Relaxed structures from a DFT study of interstitial Au in BP (F-43m)

They can include metastable forms and reference structures, such as a clean host or a free molecule. Learned potentials proposed many of the starting structures, and made any amorphous part.

A periodic cell (AuB64P64, charge -1), relaxed in r2SCAN with forces of up to 0.29 eV/Å left:
129
Lattice="-9.0723 0 9.0723 0 9.0723 9.0723 -9.0723 9.0723 0" pbc="T T T"
B -2.258 2.251 0.008
B -4.525 4.469 0.073
B -4.519 2.321 2.227
B -6.803 4.55 2.258
B -9.072 11.328 2.267
P -3.395 3.415 3.4
P -5.668 5.679 3.396
P -7.94 7.94 3.4
P -10.212 10.202 3.406
B -4.499 0.179 4.434
B -6.82 2.334 4.519
B -2.268 2.274 4.542
B -4.534 4.55 4.532
B -0.028 4.505 4.535
B -9.084 4.551 4.537
B -6.805 6.808 4.534
B -9.075 9.07 4.539
B -6.803 11.338 4.537
B -11.353 6.805 4.559
P -5.673 3.427 5.666
P -7.943 5.679 5.671
P -3.399 5.679 5.667
P -10.213 7.941 5.676
P -5.671 7.942 5.669
P -12.475 10.231 5.67
P -7.941 10.206 5.671
P -10.217 12.466 5.668
B -6.898 0.18 6.83
B -9.114 2.321 6.819
B -4.538 2.292 6.801
B -11.274 4.478 6.811
B -6.807 4.55 6.806
B -2.266 4.545 6.802
B -9.073 6.809 6.809
B -4.536 6.81 6.804
B -11.355 9.067 6.806
B -6.805 9.075 6.806
B -9.08 11.336 6.806
B -4.531 11.335 6.809
B -6.795 13.592 6.82
B -13.208 6.451 7.205
P -7.94 3.415 7.944
P -5.673 5.679 7.941
P -7.942 7.943 7.94
P -3.401 7.945 7.939
P -14.741 10.23 7.935
P -10.219 10.204 7.934
P -5.669 10.208 7.939
P -12.475 12.489 7.936
P -7.941 12.468 7.938
P -10.201 14.755 7.932
P -10.191 5.667 7.951
P -12.406 7.921 8.007
B -6.798 2.273 9.071
B -9.059 4.545 9.084
B -4.538 4.545 9.074
B -15.855 6.802 9.065
B -11.289 6.821 9.123
B -6.806 6.812 9.074
B -2.268 6.809 9.072
B -13.607 9.067 9.058
B -9.081 9.078 9.07
B -4.536 9.077 9.073
B -11.345 11.348 9.068
B -6.804 11.345 9.071
B -9.071 13.616 9.066
P -10.2 3.402 10.212
P -12.46 5.666 10.221
P -7.937 5.679 10.215
P -14.737 7.94 10.2
P -10.186 7.941 10.227
P -5.678 7.952 10.202
P -17.005 10.202 10.199
P -12.479 10.205 10.194
P -7.949 10.221 10.185
P -3.401 10.21 10.21
P -14.744 12.467 10.195
P -10.212 12.486 10.201
P -5.67 12.464 10.219
P -12.481 14.756 10.211
P -7.935 14.755 10.195
P -10.206 17.016 10.205
B -6.804 4.509 11.315
B -13.603 6.808 11.339
B -9.08 6.823 11.333
B -4.553 6.815 11.346
B -15.873 9.07 11.337
B -11.342 9.079 11.332
B -6.809 9.107 11.304
B -13.608 11.337 11.334
B -9.078 11.354 11.335
B -11.348 13.617 11.342
B -9.076 15.878 11.339
B -11.349 18.136 11.348
B -11.328 4.544 11.353
P -7.972 7.973 12.439
P -5.654 10.32 12.379
P -14.759 14.706 12.436
P -10.198 5.678 12.475
P -12.472 7.942 12.47
P -14.742 10.206 12.472
P -10.226 10.22 12.465
P -17.014 12.464 12.47
P -12.477 12.472 12.473
P -7.951 12.512 12.461
P -10.221 14.757 12.479
P -12.505 17.026 12.497
B -6.973 6.689 13.442
B -11.338 6.812 13.606
B -13.607 9.074 13.607
B -9.105 9.106 13.604
B -11.342 11.347 13.608
B -13.596 13.6 13.62
P -6.241 8.787 14.147
P -10.21 7.951 14.735
P -12.473 10.208 14.743
P -14.738 12.468 14.747
P -10.196 12.468 14.744
P -17.054 14.7 14.725
P -8.029 10.32 14.755
P -12.374 14.661 14.798
Au -14.603 16.057 14.98
B -9.067 6.812 15.859
B -11.339 9.077 15.876
P -10.201 10.209 17.009
P -12.459 12.453 17.025
P -16.984 17.024 16.978
P -14.685 14.65 17.124
B -18.134 18.135 18.134

A periodic cell (AuB64P64, net moment 1 μB), relaxed in r2SCAN:
129
Lattice="-9.0723 0 9.0723 0 9.0723 9.0723 -9.0723 9.0723 0" pbc="T T T"
B -0.001 0.003 0.004
B -6.805 4.54 2.274
B -9.066 6.8 2.276
B -2.483 4.783 2.405
Au -1.326 3.026 2.45
B -8.699 10.99 2.548
P -5.675 5.683 3.405
P -7.915 7.916 3.414
P -3.526 3.442 3.477
P -10.135 10.014 3.504
B -6.804 2.272 4.539
B -9.069 4.538 4.536
B -11.338 6.804 4.537
B -6.794 6.796 4.545
B -4.527 9.068 4.542
B -9.07 13.599 4.548
B -4.59 4.576 4.603
B -2.278 6.846 4.579
B -9.018 8.985 4.634
B -11.346 11.326 4.598
B -6.746 11.328 4.594
P -5.687 3.407 5.692
P -7.934 5.67 5.671
P -3.405 5.687 5.7
P -10.204 7.916 5.696
P -5.663 7.937 5.683
P -12.485 10.191 5.687
P -7.913 10.196 5.71
P -10.202 12.471 5.704
B -6.806 0.002 6.803
B -9.069 2.272 6.797
B -4.537 2.27 6.809
B -6.801 4.537 6.809
B -13.611 6.807 6.803
B -9.059 6.83 6.779
B -4.536 6.814 6.831
B -0.004 6.808 6.809
B -11.338 9.071 6.811
B -6.788 9.065 6.836
B -9.065 11.335 6.825
B -4.569 11.336 6.774
B -11.342 13.613 6.821
B -6.807 13.608 6.807
P -7.915 3.398 7.919
P -10.186 5.734 7.871
P -12.477 7.947 7.936
P -7.936 7.934 7.947
P -14.741 10.207 7.937
P -10.205 10.203 7.948
P -12.475 12.473 7.947
P -7.936 12.475 7.947
P -10.205 14.745 7.947
P -5.673 5.67 7.952
P -3.396 7.949 7.955
P -5.662 10.21 7.95
B -8.988 4.625 8.936
B -15.878 6.81 9.075
B -11.338 6.828 9.057
B -6.806 6.803 9.091
B -13.611 9.075 9.073
B -9.07 9.072 9.079
B -4.528 9.083 9.094
B -15.867 11.34 9.069
B -11.34 11.34 9.078
B -6.805 11.342 9.077
B -13.608 13.607 9.08
B -9.071 13.61 9.079
B -4.554 13.607 9.058
B -11.338 15.876 9.079
P -10.597 3.879 9.539
P -12.527 5.729 10.177
P -7.947 5.657 10.211
P -14.737 7.936 10.209
P -10.211 7.945 10.206
P -5.669 7.941 10.213
P -16.943 10.148 10.189
P -12.475 10.205 10.209
P -7.938 10.207 10.209
P -3.38 10.227 10.213
P -14.739 12.468 10.209
P -10.206 12.475 10.211
P -5.681 12.481 10.204
P -12.474 14.741 10.211
P -7.935 14.744 10.21
P -10.198 17 10.208
B -13.632 6.831 11.332
B -9.084 6.808 11.34
B -15.838 9.042 11.34
B -11.34 9.076 11.344
B -6.808 9.071 11.345
B -13.603 11.339 11.345
B -9.072 11.341 11.344
B -4.558 11.353 11.345
B -15.876 13.591 11.344
B -11.34 13.609 11.345
B -13.615 15.871 11.344
B -11.328 18.111 11.351
P -10.226 5.741 12.525
P -12.478 7.943 12.475
P -7.943 7.936 12.475
P -14.725 10.198 12.484
P -10.207 10.207 12.477
P -5.677 10.204 12.476
P -16.91 12.434 12.542
P -12.474 12.474 12.477
P -7.938 12.476 12.476
P -14.748 14.736 12.475
P -10.204 14.742 12.477
P -12.481 16.998 12.476
B -6.81 6.801 13.608
B -9.074 9.074 13.611
B -4.539 9.07 13.606
B -11.341 11.341 13.609
B -13.612 13.608 13.609
P -12.476 10.207 14.743
P -7.938 10.208 14.74
P -10.205 12.476 14.735
P -17.012 14.743 14.75
P -12.478 14.746 14.733
P -14.747 17.009 14.741
P -10.21 7.956 14.761
P -14.733 12.475 14.756
B -11.338 9.077 15.881
B -11.344 13.616 15.851
P -12.539 12.464 16.934
P -10.202 10.202 16.994
P -14.753 14.746 17.008
P -17.013 17.012 17.011
B -11.412 11.315 17.995

A periodic cell (AuB27P27, charge +1), relaxed in r2SCAN with forces of up to 0.29 eV/Å left:
55
Lattice="-6.8043 0 6.8043 0 6.8043 6.8043 -6.8043 6.8043 0" pbc="T T T"
B -6.764 6.765 0.02
B -2.169 2.17 0.122
B -4.525 4.52 0.054
B -2.22 0.031 2.242
B -0.033 2.219 2.24
B -4.535 2.272 2.284
B -6.8 4.536 2.297
B -2.272 4.536 2.283
B -4.537 6.798 2.299
P -3.407 3.408 3.406
P -5.676 5.673 3.417
P -7.939 7.938 3.401
B -4.57 0.057 4.545
B -2.275 2.273 4.54
B -4.539 4.539 4.549
B -0.059 4.573 4.549
B -6.816 6.814 4.542
B -6.78 2.24 4.565
B -2.24 6.778 4.566
B -8.861 4.351 4.769
B -4.338 8.839 4.789
P -5.68 3.412 5.67
P -7.951 5.703 5.68
P -3.411 5.679 5.671
P -5.707 7.948 5.68
P -10.221 7.952 5.664
P -7.953 10.221 5.663
B -4.548 2.269 6.793
B -2.267 4.548 6.795
B -6.836 4.554 6.789
B -9.099 6.817 6.813
B -4.555 6.836 6.788
B -6.82 9.098 6.812
P -5.762 5.764 7.837
P -7.927 3.401 7.95
P -12.454 7.93 7.943
P -7.964 7.962 7.924
P -10.224 10.225 7.857
P -7.929 12.456 7.942
P -10.21 5.678 7.956
P -3.402 7.928 7.95
P -5.681 10.207 7.957
B -4.665 4.673 8.832
B -6.838 6.837 9.073
B -9.078 9.076 9.089
P -12.777 10.362 10.012
P -10.343 12.76 10.029
P -7.961 5.693 10.207
P -10.165 7.86 10.237
P -5.693 7.96 10.205
P -7.866 10.165 10.235
Au -10.643 10.61 10.563
P -7.899 7.899 12.498
P -12.447 12.447 12.462
P -10.094 10.089 12.746

A periodic cell (AuB27P27, charge +1), relaxed in r2SCAN with forces of up to 0.13 eV/Å left:
55
Lattice="-6.8043 0 6.8043 0 6.8043 6.8043 -6.8043 6.8043 0" pbc="T T T"
B -4.559 6.797 2.267
B -6.464 8.699 2.492
Au -1.353 2.973 2.758
P -3.564 3.438 3.437
P -5.665 5.64 3.406
P -7.831 7.646 3.479
B -6.819 11.301 4.534
B -4.565 4.564 4.596
B -6.731 6.703 4.647
B -2.28 6.808 4.561
B -9.094 9.027 4.642
B -4.509 9.024 4.582
P -5.665 3.38 5.661
P -7.941 5.652 5.668
P -3.392 5.665 5.698
P -10.227 7.893 5.66
P -5.644 7.909 5.718
P -7.943 10.179 5.718
B -6.731 4.578 6.739
B -9.088 6.797 6.802
B -0.019 6.776 6.792
B -6.805 9.044 6.828
B -11.334 9.052 6.793
B -9.076 11.316 6.825
B -4.568 11.32 6.792
B -4.505 6.793 6.864
P -8.152 3.704 7.522
P -10.293 5.717 7.894
P -12.45 7.883 7.868
P -7.95 7.917 7.936
P -10.206 10.172 7.932
P -5.684 10.186 7.932
P -7.934 12.436 7.929
P -5.659 5.649 7.958
P -3.366 7.945 7.971
B -9.214 4.738 9.054
B -6.812 6.794 9.073
B -9.076 9.049 9.079
B -4.57 9.055 9.078
B -11.339 11.288 9.076
B -6.807 11.314 9.084
B -9.058 13.531 9.084
P -7.962 5.724 10.208
P -10.21 7.915 10.203
P -5.683 7.916 10.197
P -12.374 10.128 10.249
P -7.943 10.182 10.201
P -10.219 12.432 10.198
B -6.806 9.057 11.338
B -9.077 11.312 11.339
B -11.355 13.576 11.325
P -10.237 10.182 12.446
P -12.499 12.448 12.449
P -7.944 7.933 12.464
B -9.112 9.068 13.529

A periodic cell (AuB27P27, charge +2, net moment 1 μB), relaxed in HSE06 with forces of up to 0.46 eV/Å left:
55
Lattice="-6.8043 0 6.8043 0 6.8043 6.8043 -6.8043 6.8043 0" pbc="T T T"
B -2.199 2.192 0.063
B -4.553 4.576 0.077
B -2.221 0.021 2.209
B -0.055 2.182 2.182
B -6.771 4.538 2.243
B -4.561 6.754 2.224
B -4.523 2.265 2.274
B -2.265 4.526 2.278
P -3.397 3.397 3.4
P -5.661 5.653 3.394
P -7.94 7.922 3.395
B -4.843 8.713 4.296
B -4.532 0.025 4.539
B -6.778 2.26 4.542
B -4.529 4.527 4.534
B -0.04 4.532 4.545
B -8.844 4.684 4.515
B -6.793 6.798 4.525
B -2.274 6.782 4.545
B -9.068 9.067 4.529
P -5.659 3.401 5.66
P -7.877 5.733 5.728
P -3.403 5.655 5.662
P -10.198 7.946 5.66
P -5.702 7.905 5.726
P -7.952 10.2 5.665
B -4.536 2.26 6.785
B -6.784 4.53 6.808
B -2.261 4.537 6.791
B -9.076 6.826 6.819
B -4.519 6.792 6.806
B -6.809 9.093 6.812
P -7.916 3.402 7.944
P -5.691 5.702 7.919
P -12.467 7.907 7.887
P -7.932 7.948 7.938
P -3.401 7.93 7.94
P -10.207 10.204 7.874
P -5.657 10.198 7.944
P -7.915 12.46 7.905
P -10.192 5.687 7.959
B -4.567 4.572 8.967
B -6.81 6.813 9.084
B -9.073 9.071 9.061
P -10.213 7.8 10.143
P -12.712 10.181 10.111
P -10.186 12.638 10.148
P -7.947 5.673 10.201
P -5.665 7.942 10.198
P -7.836 10.203 10.181
Au -10.501 10.341 10.767
P -7.928 7.928 12.445
P -12.447 12.448 12.443
P -9.944 10.407 12.902
B -6.79 6.778 13.566

A periodic cell (AuB27P27, charge +1), relaxed in HSE06:
55
Lattice="-6.8043 0 6.8043 0 6.8043 6.8043 -6.8043 6.8043 0" pbc="T T T"
B -0.046 0.076 0.094
B -2.178 2.175 0.078
B -4.18 4.287 0.327
B -4.489 2.228 2.308
B -6.753 4.536 2.272
B -9.062 6.755 2.309
B -6.825 9.028 2.26
P -3.38 3.401 3.4
P -5.636 5.668 3.4
P -7.932 7.912 3.414
B -0.208 4.599 4.417
B -4.527 0.087 4.504
B -6.777 2.272 4.539
B -8.997 4.524 4.543
B -4.513 4.53 4.541
B -6.775 6.789 4.536
B -9.072 9.057 4.536
P -5.648 3.402 5.664
P -7.899 5.669 5.665
P -3.382 5.668 5.656
P -10.196 7.945 5.664
P -5.633 7.892 5.658
P -7.993 10.207 5.653
B -6.78 4.526 6.807
B -9.042 6.812 6.782
B -4.505 6.786 6.81
B -11.325 9.077 6.809
B -6.758 9.08 6.791
B -9.063 11.349 6.809
P -7.911 3.398 7.946
P -5.651 5.669 7.92
P -12.453 7.949 7.947
P -7.908 7.955 7.902
P -10.182 10.21 7.922
P -7.919 12.457 7.95
P -10.145 5.712 7.955
P -3.375 7.891 7.963
P -5.597 10.15 8.037
B -4.515 4.532 9.042
B -6.782 6.821 9.045
B -9.068 4.541 9.06
B -11.322 6.805 9.073
B -9.035 9.081 9.055
P -7.988 5.714 10.111
P -12.467 10.159 10.056
P -10.155 7.922 10.163
P -5.647 7.961 10.174
P -7.895 10.207 10.182
P -10.215 12.442 10.24
B -9.063 6.805 11.332
B -11.263 8.973 11.316
Au -12.075 10.88 12.267
P -12.799 12.933 12.251
P -7.925 7.941 12.469
P -9.939 10.082 12.509

A periodic cell (AuB27P27, net moment 1 μB), relaxed in HSE06:
55
Lattice="-6.8043 0 6.8043 0 6.8043 6.8043 -6.8043 6.8043 0" pbc="T T T"
B -4.545 6.767 2.276
B -2.476 4.739 2.416
Au -1.374 2.966 2.48
B -6.465 8.702 2.526
P -5.665 5.631 3.424
P -3.53 3.424 3.485
P -7.849 7.707 3.505
B -4.577 4.539 4.625
B -6.734 6.718 4.638
B -2.281 6.799 4.595
B -9.075 9.02 4.602
B -4.53 9.018 4.588
B -6.818 11.287 4.556
P -5.674 3.367 5.689
P -7.925 5.664 5.669
P -3.405 5.653 5.724
P -10.216 7.892 5.684
P -5.648 7.899 5.727
P -7.943 10.161 5.712
B -6.72 4.58 6.74
B -2.327 9.026 6.728
B -9.076 6.786 6.828
B -11.338 9.036 6.822
B -6.807 9.033 6.844
B -9.075 11.299 6.84
B -4.558 11.298 6.824
B -6.818 13.574 6.825
B -4.522 6.777 6.891
P -8.327 3.863 7.322
P -10.259 5.679 7.933
P -12.439 7.864 7.917
P -5.672 5.631 7.982
P -7.948 7.908 7.96
P -3.378 7.924 7.992
P -10.209 10.162 7.958
P -5.683 10.172 7.957
P -7.937 12.427 7.956
B -6.823 6.772 9.104
B -9.078 9.035 9.106
B -4.567 9.048 9.112
B -11.349 11.275 9.105
B -6.808 11.302 9.108
B -9.059 13.529 9.117
P -10.217 7.901 10.225
P -5.685 7.899 10.225
P -7.946 10.172 10.224
P -10.221 12.418 10.222
P -7.97 5.697 10.263
P -12.41 10.119 10.266
B -6.812 9.043 11.364
B -9.076 11.302 11.364
B -11.351 13.564 11.36
P -7.948 7.919 12.491
P -10.251 10.156 12.455
P -12.494 12.433 12.483

A periodic cell (AuB27P27, charge -1), relaxed in HSE06 with forces of up to 0.12 eV/Å left:
55
Lattice="-6.8043 0 6.8043 0 6.8043 6.8043 -6.8043 6.8043 0" pbc="T T T"
B -2.231 2.237 0.035
B -2.254 0.132 2.208
B -4.55 2.291 2.285
B -2.269 4.51 2.284
B -4.543 6.769 2.288
B -6.829 9.007 2.294
P -3.409 3.394 3.411
P -5.685 5.643 3.417
P -7.958 7.913 3.423
B -6.813 11.308 4.54
B -4.608 0.091 4.576
B -6.794 2.236 4.578
B -4.545 4.514 4.561
B -6.827 6.763 4.56
B -2.273 6.775 4.56
B -4.541 9.034 4.563
B -9.082 9.059 4.555
B -8.691 4.189 4.939
P -5.668 3.382 5.7
P -3.417 5.653 5.681
P -10.21 7.905 5.662
P -5.689 7.906 5.668
P -7.95 10.191 5.684
P -7.873 5.616 5.757
B -9.077 6.764 6.812
B -4.543 6.801 6.809
B -11.335 9.01 6.798
B -6.817 9.047 6.823
B -9.101 11.315 6.829
B -4.533 11.31 6.816
B -6.807 13.543 6.82
B -6.769 4.533 6.874
P -10.211 5.64 7.945
P -12.484 7.891 7.94
P -7.96 7.906 7.945
P -3.383 8.005 7.873
P -10.237 10.141 7.916
P -5.691 10.205 7.944
P -7.921 3.378 7.954
P -5.682 5.665 7.952
P -7.98 12.457 7.967
B -4.69 4.386 8.956
B -6.835 6.794 9.102
B -9.079 9.039 9.098
B -6.831 11.317 9.107
P -4.013 6.5 9.586
P -7.951 5.647 10.213
P -10.215 7.904 10.221
P -5.743 7.994 10.248
P -12.525 10.133 10.197
P -7.886 10.119 10.248
Au -10.068 11.556 10.483
P -7.933 7.898 12.492
P -12.462 12.446 12.452
P -10.169 10.112 12.567

A periodic cell (AuB27P27, charge +3), relaxed in HSE06 with forces of up to 0.15 eV/Å left:
55
Lattice="-6.8043 0 6.8043 0 6.8043 6.8043 -6.8043 6.8043 0" pbc="T T T"
B -2.198 2.194 0.053
B -4.574 4.579 0.08
B -2.205 0.037 2.183
B -0.05 2.187 2.176
B -6.761 4.558 2.224
B -4.567 6.757 2.221
B -4.525 2.265 2.281
B -2.264 4.527 2.283
P -3.397 3.396 3.406
P -5.659 5.653 3.399
P -7.938 7.93 3.402
B -4.819 8.741 4.334
B -8.782 4.78 4.376
B -4.527 0.03 4.538
B -6.784 2.273 4.537
B -4.529 4.527 4.535
B -0.033 4.527 4.541
B -6.801 6.794 4.511
B -2.276 6.783 4.538
B -9.068 9.068 4.531
P -5.659 3.4 5.662
P -3.402 5.657 5.663
P -10.199 7.948 5.664
P -7.949 10.199 5.667
P -7.898 5.703 5.759
P -5.701 7.902 5.755
B -4.538 2.258 6.781
B -6.78 4.516 6.813
B -2.259 4.538 6.783
B -9.086 6.821 6.818
B -4.514 6.785 6.811
B -6.817 9.091 6.816
P -5.683 5.689 7.936
P -12.469 7.908 7.886
P -7.936 7.94 7.946
P -10.201 10.198 7.868
P -7.912 12.465 7.891
P -7.922 3.412 7.955
P -10.185 5.681 7.97
P -3.406 7.929 7.954
P -5.673 10.188 7.966
B -4.55 4.545 8.963
B -6.807 6.808 9.083
B -9.075 9.074 9.051
P -10.217 7.811 10.148
P -12.683 10.161 10.137
P -10.16 12.666 10.15
P -7.941 5.672 10.207
P -5.67 7.941 10.206
P -7.82 10.213 10.153
Au -10.438 10.396 10.79
P -7.931 7.93 12.437
P -12.45 12.452 12.439
P -10.138 10.24 12.928
B -6.79 6.785 13.554

A periodic cell (AuB27P27, charge +2, net moment 1 μB), relaxed in DD-RSH-CAM:
55
Lattice="-6.8043 0 6.8043 0 6.8043 6.8043 -6.8043 6.8043 0" pbc="T T T"
B -2.204 2.192 0.055
B -4.556 4.574 0.072
B -2.224 0.02 2.212
B -0.054 2.186 2.184
B -6.771 4.54 2.242
B -4.561 6.755 2.224
B -4.524 2.264 2.273
B -2.266 4.527 2.276
P -3.397 3.395 3.398
P -5.661 5.653 3.394
P -7.941 7.923 3.393
B -4.848 8.708 4.296
B -4.532 0.025 4.539
B -6.779 2.261 4.543
B -4.528 4.527 4.534
B -0.04 4.532 4.545
B -8.838 4.688 4.514
B -6.792 6.801 4.523
B -2.274 6.782 4.545
B -9.068 9.068 4.53
P -5.659 3.402 5.66
P -7.872 5.735 5.728
P -3.404 5.656 5.664
P -10.198 7.945 5.66
P -5.701 7.905 5.728
P -7.951 10.2 5.666
B -4.535 2.26 6.786
B -6.786 4.529 6.81
B -2.261 4.537 6.792
B -9.075 6.824 6.818
B -4.519 6.793 6.808
B -6.81 9.092 6.813
P -7.92 3.398 7.942
P -5.69 5.699 7.918
P -12.468 7.909 7.888
P -7.932 7.947 7.939
P -3.399 7.931 7.939
P -10.206 10.204 7.877
P -5.658 10.198 7.942
P -7.917 12.461 7.906
P -10.196 5.686 7.955
B -4.566 4.572 8.969
B -6.808 6.812 9.082
B -9.072 9.07 9.062
P -10.213 7.801 10.144
P -12.706 10.183 10.112
P -7.946 5.673 10.2
P -5.666 7.942 10.199
P -7.835 10.204 10.18
P -10.187 12.635 10.15
Au -10.497 10.337 10.779
P -7.928 7.927 12.445
P -12.449 12.45 12.442
P -9.94 10.414 12.895
B -6.79 6.778 13.567

A periodic cell (AuB27P27, charge +1), relaxed in DD-RSH-CAM:
55
Lattice="-6.8043 0 6.8043 0 6.8043 6.8043 -6.8043 6.8043 0" pbc="T T T"
B -0.046 0.075 0.095
B -2.177 2.175 0.079
B -4.174 4.284 0.332
B -4.488 2.228 2.309
B -6.753 4.536 2.272
B -9.062 6.754 2.31
B -6.824 9.027 2.259
P -3.379 3.401 3.4
P -5.636 5.668 3.4
P -7.932 7.911 3.413
B -0.211 4.597 4.413
B -4.526 0.086 4.504
B -6.777 2.272 4.539
B -8.997 4.524 4.544
B -4.513 4.53 4.541
B -6.774 6.79 4.536
B -9.071 9.056 4.536
P -5.648 3.402 5.664
P -7.899 5.669 5.665
P -3.382 5.668 5.656
P -10.196 7.944 5.664
P -5.632 7.893 5.658
P -7.993 10.207 5.652
B -6.779 4.526 6.807
B -9.041 6.812 6.782
B -4.505 6.786 6.811
B -11.324 9.077 6.808
B -6.757 9.08 6.791
B -9.062 11.348 6.81
P -7.911 3.398 7.946
P -5.651 5.669 7.92
P -12.453 7.948 7.946
P -7.907 7.955 7.901
P -10.182 10.21 7.922
P -7.919 12.457 7.949
P -10.144 5.712 7.955
P -3.374 7.891 7.963
P -5.596 10.151 8.037
B -4.516 4.531 9.043
B -6.782 6.821 9.046
B -9.068 4.541 9.061
B -11.322 6.804 9.073
B -9.035 9.081 9.055
P -7.989 5.715 10.111
P -12.469 10.159 10.056
P -10.156 7.922 10.162
P -5.646 7.961 10.174
P -7.895 10.206 10.182
P -10.216 12.44 10.24
B -9.064 6.805 11.332
B -11.261 8.974 11.317
P -12.807 12.94 12.242
Au -12.077 10.887 12.272
P -7.924 7.941 12.468
P -9.939 10.08 12.509

A periodic cell (AuB27P27, net moment 1 μB), relaxed in DD-RSH-CAM:
55
Lattice="-6.8043 0 6.8043 0 6.8043 6.8043 -6.8043 6.8043 0" pbc="T T T"
B -4.546 6.767 2.275
B -2.477 4.741 2.413
Au -1.368 2.966 2.477
B -6.459 8.695 2.53
P -5.665 5.631 3.423
P -3.529 3.426 3.484
P -7.849 7.704 3.507
B -4.578 4.539 4.625
B -6.732 6.717 4.64
B -2.281 6.798 4.594
B -9.075 9.019 4.602
B -4.53 9.018 4.59
B -6.819 11.286 4.555
P -5.676 3.368 5.69
P -7.925 5.664 5.669
P -3.405 5.653 5.723
P -10.217 7.893 5.684
P -5.647 7.899 5.727
P -7.943 10.16 5.71
B -6.721 4.58 6.744
B -2.327 9.026 6.73
B -9.076 6.787 6.829
B -11.339 9.036 6.822
B -6.806 9.033 6.844
B -9.075 11.298 6.84
B -4.559 11.299 6.824
B -6.819 13.574 6.825
B -4.521 6.776 6.893
P -8.334 3.871 7.318
P -10.26 5.68 7.931
P -12.44 7.863 7.915
P -5.671 5.631 7.982
P -7.948 7.908 7.96
P -3.378 7.923 7.993
P -10.208 10.162 7.958
P -5.683 10.172 7.957
P -7.937 12.426 7.955
B -6.823 6.773 9.104
B -9.078 9.035 9.107
B -4.566 9.049 9.112
B -11.349 11.275 9.105
B -6.808 11.301 9.109
B -9.058 13.528 9.117
P -10.218 7.901 10.224
P -5.685 7.9 10.225
P -7.947 10.172 10.224
P -10.22 12.418 10.222
P -7.97 5.696 10.261
P -12.409 10.118 10.266
B -6.812 9.044 11.364
B -9.076 11.302 11.366
B -11.351 13.563 11.36
P -7.949 7.919 12.491
P -10.251 10.155 12.456
P -12.494 12.432 12.482

A periodic cell (AuB27P27, charge -1), relaxed in DD-RSH-CAM with forces of up to 0.12 eV/Å left:
55
Lattice="-6.8043 0 6.8043 0 6.8043 6.8043 -6.8043 6.8043 0" pbc="T T T"
B -2.231 2.236 0.036
B -2.256 0.129 2.212
B -4.549 2.29 2.287
B -2.269 4.51 2.284
B -4.542 6.769 2.288
B -6.828 9.008 2.295
P -3.409 3.394 3.411
P -5.684 5.644 3.417
P -7.958 7.913 3.422
B -6.814 11.309 4.541
B -4.607 0.087 4.578
B -6.795 2.236 4.577
B -4.545 4.515 4.562
B -6.827 6.764 4.559
B -2.273 6.775 4.561
B -4.541 9.035 4.563
B -9.082 9.059 4.555
B -8.683 4.181 4.944
P -5.667 3.383 5.698
P -3.418 5.654 5.681
P -10.211 7.904 5.661
P -5.689 7.906 5.667
P -7.951 10.191 5.684
P -7.874 5.616 5.754
B -9.077 6.765 6.811
B -4.543 6.801 6.811
B -11.335 9.012 6.798
B -6.817 9.047 6.823
B -9.101 11.316 6.829
B -4.533 11.309 6.816
B -6.807 13.544 6.82
B -6.77 4.534 6.872
P -10.211 5.64 7.945
P -5.686 5.666 7.949
P -12.483 7.892 7.94
P -7.96 7.907 7.944
P -3.383 8.003 7.874
P -10.238 10.145 7.916
P -5.69 10.204 7.944
P -7.921 3.378 7.952
P -7.979 12.457 7.967
B -4.695 4.392 8.952
B -6.836 6.795 9.103
B -9.079 9.041 9.098
B -6.83 11.317 9.107
P -4.017 6.498 9.585
P -7.951 5.647 10.212
P -10.215 7.905 10.221
P -5.742 7.993 10.248
P -12.525 10.136 10.196
P -7.884 10.119 10.246
Au -10.065 11.553 10.487
P -7.933 7.897 12.491
P -12.462 12.445 12.452
P -10.169 10.111 12.568

A periodic cell (AuB27P27, charge +3), relaxed in DD-RSH-CAM with forces of up to 0.15 eV/Å left:
55
Lattice="-6.8043 0 6.8043 0 6.8043 6.8043 -6.8043 6.8043 0" pbc="T T T"
B -2.196 2.191 0.054
B -4.575 4.579 0.08
B -2.205 0.038 2.183
B -0.052 2.187 2.175
B -6.761 4.558 2.225
B -4.567 6.757 2.221
B -4.525 2.265 2.281
B -2.265 4.527 2.282
P -3.397 3.396 3.406
P -5.659 5.654 3.4
P -7.938 7.93 3.402
B -4.823 8.739 4.333
B -8.779 4.784 4.376
B -4.526 0.03 4.537
B -6.784 2.272 4.537
B -4.529 4.527 4.535
B -0.032 4.526 4.54
B -6.801 6.794 4.511
B -2.276 6.783 4.538
B -9.068 9.069 4.532
P -5.659 3.4 5.662
P -3.403 5.657 5.663
P -10.199 7.948 5.664
P -7.949 10.199 5.666
P -7.898 5.704 5.761
P -5.701 7.902 5.757
B -4.538 2.258 6.781
B -6.781 4.516 6.813
B -2.26 4.538 6.784
B -9.087 6.822 6.818
B -4.514 6.785 6.811
B -6.818 9.092 6.816
P -5.683 5.69 7.935
P -12.469 7.908 7.886
P -7.937 7.941 7.946
P -10.202 10.198 7.869
P -7.912 12.465 7.892
P -7.922 3.413 7.954
P -10.186 5.681 7.97
P -3.406 7.929 7.955
P -5.673 10.188 7.966
B -4.552 4.547 8.962
B -6.808 6.808 9.082
B -9.075 9.074 9.05
P -10.217 7.811 10.15
P -12.683 10.161 10.134
P -10.16 12.666 10.147
P -7.941 5.672 10.207
P -5.67 7.941 10.205
P -7.82 10.213 10.154
Au -10.433 10.392 10.791
P -7.93 7.929 12.437
P -12.449 12.451 12.437
P -10.136 10.239 12.932
B -6.789 6.783 13.554
